DFT results

Formula, Symmetry, Functional, Remark, Calculated E_g [eV], measured
Li2AgAs, "Cmcm, No. 63", HSE06, -, 0.48, -
magnesium carbonate, "R32, No. 155", HSE06, -, 7.03, -
potassium diiodoargentate, "Pna2_1, No. 33", HSE06, -, 3.59, -
Sm2O2Se, P-3m1, HSE06, 4f levels left out, 3.12, -
La2ZnO4, "Cmce, No. 64", HSE06, -, 3.29, -
Rb2HgCl2F2, I4/mmm, HSE06, -, 3.61, -
LiBeN, "Pmn2_1, No. 31", HSE06, -, 4.20, -
Rb2CuScCl6, "Fm-3m, No. 225", r2SCAN+rVV10, -, 2.07, -
Rb3ZnCl5, "Fm-3m, No. 225", HSE06, -, 5.35, -
KAg2F7, "C2, No. 5", PBEsol, -, 1.30, -
TlB2F7, C2, r2SCAN0, -, 8.57, -
ThNF, R-3m, HSE06, -, 3.29, band gap = 3.0 eV (approximate experimental value)